DFT results

Formula; Symmetry; Case; Theory; Remark; Result; experimental value
Zn4HfTe6; P-3m1; -; DFT (r2SCAN); -; bulk modulus B 24 GPa; -
Rb4NaCuO3; Immm; (100) facet; HSE06, as a correction to r2SCAN+rVV10; the crystal distorts in a learned potential; "ionization potential from the HSE06 hybrid functional 1.93 eV; EA (HSE06, most stable surface) -0.55 eV"; -
SrAs2O4; P21/c; -; hybrid DFT (HSE06); -; theoretical electronic band gap 3.76 eV; -
SmAgS2; I41md; -; DFT (r2SCAN); -; atomic volume 23.1 Å^3/atom; -
CaZnC4; P6/mmm; -; r2SCAN+rVV10; -; atomic volume 14.0 Å^3/atom; -
radium nitrate; P21/m; (10-2) facet; r2SCAN+rVV10; -; surface energy 0.22 J/m^2; -
BaAl2Ge2; Pnma; -; DFT (r2SCAN); -; bulk modulus B 58 GPa; -
Li11Mg2Ga5Al6O24; C2/m; -; DFT (r2SCAN); -; formation energy from the elements -2.63 eV atom⁻¹; -
defect chalcopyrite CdAl2S4; I-4; -; r2SCAN+rVV10; -; atomic volume 22.3 Å^3/atom; volume = 22.82 Å³/atom (diffraction)
ordered ZnSn0.5Si0.5As2; I-4; -; DFT (r2SCAN); -; "modulus of rigidity (G) 41 GPa; E 102 GPa"; -
RhPtSiAs; Pmn21; -; DFT (r2SCAN); -; "volumetric mass density 10.84 g/cc; E_hull (compound itself excluded from the hull) 182 meV per atom; atomisation energy per atom 5.24 eV atom⁻¹; N(EF) 0.30 per eV per atom"; -
HfZr2; P6/mmm; -; DFT (r2SCAN); -; theoretical electronic band gap 0.00 eV; HfZr2 (phase not stated): band gap = 0 eV (a metal, no gap)
K3BiCl6; P21/c; -; the Bethe-Salpeter equation (on r2SCAN's bands); -; "Eb^BSE (lowest singlet exciton) 1.672 eV; energy of the first bright exciton relative to the lowest singlet exciton 0.000 meV; energy of the first non-dark singlet exciton relative to the lowest singlet 0.000 meV; total oscillator strength of the lowest bright exciton 0.35 per nm³; first bright exciton's oscillator strength in its most strongly absorbed polarisation 1.1 per nm³; ΔEST 802.8 meV"; -
Be2GeSiN4; Pc; (110) surface; DFT (r2SCAN); may be polar; surface energy 2.31 J/m^2; -
La2Zn2O5; Ima2; -; DFT (r2SCAN); -; "modulus of rigidity (G) 50 GPa; E 133 GPa"; -
ZnO2; Pa-3; -; DFT (r2SCAN); -; "volumetric mass density 5.59 g/cc; E_hull (compound itself excluded from the hull) 213 meV per atom; atomisation energy per atom 3.27 eV atom⁻¹"; density = 5.6 g/cm³ (cubic, X-ray density, Z = 4)
Cu2B4O7; I41cd; -; r2SCAN+U; -; atomic volume 9.3 Å^3/atom; -
TiSeS; P63mc; -; r2SCAN+rVV10; -; magnetic moment 0.00 μB per atom; -
MnB; Cmcm; -; DFT (r2SCAN); -; bulk modulus B 252 GPa; -
cubic magnesium nitride; -; interstitial H atom (H(i)); r2SCAN, against HSE06's band edges; -; "donor transition level below the conduction band minimum 0.21 eV; ionization energy of the deepest defect level, measured from the nearer band edge 0.21 eV; acceptor level position above Ev 2.54 eV; E_f(H_i⁺, EF = E_VBM) -0.97 eV"; -
Ra2CdO3; C2/c; -; hybrid DFT (HSE06); -; "theoretical Eg (direct) 2.97 eV; theoretical electronic band gap Eg with SOC included 2.93 eV"; -
MnIn2O4; Imma; -; r2SCAN+U; -; "volumetric mass density 6.31 g/cc; N(EF) 0.036 per eV per atom"; -
CsBa20O20; Cmmm; -; r2SCAN+rVV10; -; magnetic moment 0.00 μB per atom; -
K2NH2; C2; (112) facet; r2SCAN+rVV10; perhaps lowered by a distortion; surface energy 0.14 J/m^2; -
Eu3GaO; Imma; (121) facet; RPBE; -; RPBE molecular adsorption energy of N2 -0.50 eV; -
RhPt2Sn4; R-3m; (0001) facet; BEEF-vdW, on RPBE's structures; -; "ΔE_OH* (BEEF-vdW) -0.12 eV; ΔE_OOH* (BEEF-vdW) 3.09 eV; ΔΔE_ads(OH − OOH) calculated with BEEF-vdW -3.22 eV"; -
tungstenite (tungsten disulfide); P63/mmc; -; DFT (r2SCAN); -; electronic dielectric constant 10.65; WS2 (3R, R3m): electronic permittivity = 19 (in the basal plane, 298 K, derived from reflectance at 0.83 um)
NaCdInBr4; Pnma; -; DFT (r2SCAN); -; "modulus of rigidity (G) 9 GPa; E 23 GPa"; -
InGa3As4; I-42m; -; r2SCAN+rVV10; -; atomic volume 23.8 Å^3/atom; -
SrNiO3; P63/mmc; -; r2SCAN+U; -; "volumetric mass density 5.69 g/cc; E_hull (compound itself excluded from the hull) 93 meV per atom"; -
ZnGaGeN3; Cc; -; r2SCAN+rVV10; -; magnetic moment 0.00 μB per atom; -
LiAlTiO4; P4122; -; DFT (r2SCAN); -; bulk modulus B 167 GPa; -